Simulation summary

crystal, space group, system, method, remark, result, lab value
BaSrHf2O6, Fm-3m, -, MACE-MPA-0 (machine-learned potential), -, B0 162 GPa, -
B2 YRh, Pm-3m, -, PBE, doubtful, mean density of states in a window of roughly ±0.2 eV centred on EF 0.548 states/eV per atom; average Fermi velocity 4.820 10⁵ m/s, -
Ti2SSe3, -, sheet, PBE+D3(BJ), -, mean density of states in a window of roughly ±0.2 eV centred on EF 0.214 states/eV per atom, -
HfSn2N4, P2_1/m, at 5 gigapascals, PBE0@PBE, -, calculated minimum vertical band gap 2.896 eV, -
In3AlO6, R32, "38% unlike-species pairs, R3 ordering", PBE, -, E_f -1.9 eV/atom, -
BiTeCl, P6_3mc, +4.5% biaxial strain parallel to (0001), PBEsol+D3(BJ), -, calculated energy band gap 0.9 eV, "unstrained BiTeCl (polar hexagonal layered, P63mc): band gap = 0.7 eV (optical spectroscopy)"
Al3PAs2, I-4m2, -, PBEsol, -, a 3.970 Å; unit-cell edge length c 16.80 Å; mass per unit volume 3.282 g cm⁻³; average nearest-neighbour interatomic distance 2.420 Å, -
PbHfS3, Pnma, -1% axial strain in the [010] direction, SevenNet-l3i5 (machine-learned potential), -, V/N 25 Å^3/atom, unstrained PbHfS3 (Pnma): volume = 23.40 Å³/atom (diffraction)
1T-HfSe2, P-3m1, -3% biaxial strain in the (0001) plane, optB88-vdW, -, lowest zone-center optical phonon frequency (negative if imaginary) 88.37 cm-1, -
Be, Fm-3m, -, PET-OMAD-S (machine-learned potential), -, elastic Debye temperature θD 1269 K, "Be (hcp, P63/mmc): Debye temperature = 1000 K (moderate-temperature value)"
NiCdO4, Amm2, at 15 gigapascals, PBE+D3(BJ), -, calculated energy band gap 0.0 eV, -
CoRhAs, P-62m, at 6 gigapascals, PBEsol, -, change in cell volume -2.718 %, -
Cd6TeS3Se2, Cm, +0.5% biaxial strain in the (001) plane, PBE, -, V/N 29 Å^3/atom, -
Be2NiZnAl2, Pm, at 12 gigapascals, r2SCAN, -, mean density of states in a window of roughly ±0.4 eV centred on EF 0.282 states/eV per atom, -
Ge3C2, Imm2, at 16 gigapascals, rev-vdW-DF2, -, a 2.869 Å; b-axis lattice constant 2.875 Å; unit-cell edge length c 30.36 Å; mass per unit volume 6.417 g cm⁻³; average nearest-neighbour interatomic distance 2.017 Å; distance from carbon to the closest atom in its first coordination shell 1.657 Å, -
Ta2O5, Pmm2, -, vdW-DF-C09, -, hole eff. mass (directional harmonic avg.) 1.751 m0, -